Computed values

SevenNet-0 (machine-learned potential) predicts that a neutral vacancy on the Ge sublattice (site 2 of 2) in PtLa8Ge5 (I-4, No. 82) (28-atom simulation cell, with respect to the elemental phases) has a formation energy of 2.10 eV.
AM05 gives the (110) surface of Ba2Pt3 (Cmce) (9.7 Å film) a density of states within about 0.2 eV of the Fermi level of 0.399 states/eV per atom.
DFT (r2SCAN) gives Cu2AgAsSe3S (Cm, No. 8) an energy of mixing from AgCu2AsS4 and AgCu2AsSe4 in the I-42m structure of 2.381 meV/atom.
HISS gives a (001) film of Hf2IrPd (about 9 Å thick (on the ordered crystal's own axes), with Co for the outermost Ir) a calculated band gap of 0.00 eV.
hybrid DFT (HSE06) gives Zn substituting for In in Pd4In3Al (R3) (1 in 12) (remark: doubtful) a substitution energy of 0.39 eV.
r2SCAN-L predicts that a neutral Mo vacancy in V2MoB6 (P6/mmm) (54-atom cell) has a density of states within about 0.4 eV of the Fermi level of 0.417 states/eV per atom.
DFT (PBEsol) predicts that Ni substituting for Ga (site 2 of 2) in Ga4CdO7 (C2/c, No. 15) (on 1 of 8 sublattice sites) has a net spin moment of the cell of 3 μB and a largest spin moment on one atom of 1.805 μB.
DFT (r2SCAN) predicts that Zn substituting for Co (site 1 of 2) in NiCo4Sc5 (P4/mmm, No. 123) (on 1 of 16 sublattice sites) has a density of states within about 0.4 eV of the Fermi level of 0.440 states/eV per atom, a spin polarisation near the Fermi level of 16.36 %, a net spin moment of the cell of 6.526 μB and a largest spin moment on one atom of 1.312 μB.
DFT-LDA gives Al substituting for Ge in Cr3Ge (Pm-3n, No. 223) (on 1 of 8 sublattice sites) a density of states within about 0.4 eV of the Fermi level of 0.716 states/eV per atom.
hybrid DFT (HSE06) gives AuAgCaSiS4 (C2, No. 5) an onset of strong absorption (10 per μm) of 3.554 eV, a reflectance at 589 nm of 19.08 %, a refractive index at 589 nm of 2.551, an extinction coefficient at 589 nm of 0.001, a refractive index at 193 nm of 2.402 and an extinction coefficient at 193 nm of 1.477.
hybrid DFT (HSE06) predicts that In substituting for Au in Ca2AuCu3Ge4 (P-4m2) (1 in 4) (remark: doubtful: it includes the strain energy of another functional's geometry) has a substitution energy of 0.30 eV.
DFT (PBEsol) predicts that O substituting for N (next to 2 Nb, 1 Ti and 3 W) in W2NbTiN4 (Amm2, No. 38) (on 1 of 12 sublattice sites) has a density of states within about 0.4 eV of the Fermi level of 0.350 states/eV per atom.
PET-OMat-S (machine-learned potential) gives the (001) facet of Sn4Au2Ni (C2/m, No. 12) (slab thickness = 5.8 Å) a surface energy of 0.62 J/m².
MACE-MPA-0 (machine-learned potential) predicts that Y2Lu2S3O4 (Amm2) has a formation energy of -2.97 eV per atom.
TPSS gives WZ AlAs a volume of 23.2 Å³ per atom. Experiment gives AlAs (F-43m) a volume of 22.67 Å³/atom (diffraction).
DFT (r2SCAN) predicts that a neutral vacancy on the W sublattice (next to 4 Mo and 4 W) in Mo3W4 (C2/m, No. 12) (28 atoms/cell) has a mean outward shift of the defect site's first shell of neighbours of -0.021 Å and a largest shift of a host atom of 0.031 Å.
DFT (r2SCAN) gives Co6Fe3AlIn2 (Immm) a formation energy of -0.11 eV per atom.
DFT (PBEsol) gives Zn5NiPd (P4/mmm, No. 123) a density of states within about 0.4 eV of the Fermi level of 0.359 states/eV per atom.
PET-OMat-S (machine-learned potential) gives the (11-20) facet of ZnCaGe (P63/mmc, No. 194) (slab thickness = 6.4 Å) a surface energy of 1.00 J/m².
BLYP gives a neutral vacancy on the Ta sublattice (site 1 of 2) in Ta3Sr2NaO9 (P-3m1, No. 164) (30-atom simulation cell, with respect to the elemental phases) (remark: doubtful: it includes the strain energy of another functional's geometry) a formation energy of 5.28 eV.
DFT (PBEsol) gives a slab cut parallel to the (10-10) plane of ZnTi2N (about 13 Å thick, with zirconium in place of the outermost titanium) a work function of 3.83 eV.
MS-PBEl predicts that the (001) facet of AuSr2 (Pnnm, No. 58) (slab thickness = 4.5 Å) has a work function of 2.66 eV.
vdW-DF predicts that the (100) facet of Zn2Ni6Pt (C2/m, No. 12) (slab thickness = 15.1 Å) has a density of states within about 0.2 eV of the Fermi level of 1.235 states/eV per atom, a spin polarisation near the Fermi level of -59.42 % and a largest spin moment on one atom of 0.655 μB.
DFT (r2SCAN) gives the (110) surface of LaYAg2 (Fm-3m) (13.0 Å film) a work function of 3.00 eV.
DFT (r2SCAN) gives the (101) facet of SnIn2Ag2 (P4/mbm, No. 127) (slab thickness = 6.1 Å) a work function of 4.08 eV.
optB88-vdW predicts that Ti3Pd2Al2 (R-3m) has a density of states within about 0.4 eV of the Fermi level of 0.881 states/eV per atom, a spin polarisation near the Fermi level of 8.92 % and a largest spin moment on one atom of 1.050 μB.
N12 gives the (101) facet of MoV8 (I4/mmm, No. 139) (slab thickness = 5.6 Å) a density of states within about 0.2 eV of the Fermi level of 1.549 states/eV per atom.
hybrid DFT (HSE06) predicts that La2FeZnO6 (R-3) (remark: doubtful: the cell's symmetry or starting geometry may have kept it from a lower structure) has a density of states within about 0.4 eV of the Fermi level of 0.118 states/eV per atom and a spin polarisation near the Fermi level of 100 %.
r2SCAN+rVV10 gives Mn substituting for Ni in hexagonal Ni3N (on 1 of 18 sublattice sites) a density of states within about 0.4 eV of the Fermi level of 0.629 states/eV per atom, a spin polarisation near the Fermi level of -5.46 %, a net spin moment of the cell of 3.569 μB and a largest spin moment on one atom of 3.066 μB.
PET-OMat-S (machine-learned potential) gives Ti6MoFe (Fmmm) a volume of 15.9 Å³ per atom.
DFT (PBEsol) predicts that Ba3CaPt6Cu2 (R3m) has a volume of 19.5 Å³ per atom.
DFT (PBEsol) predicts that the (001) facet of MoW4Ta (P21/m, No. 11) (slab thickness = 15.5 Å) has a work function of 3.98 eV.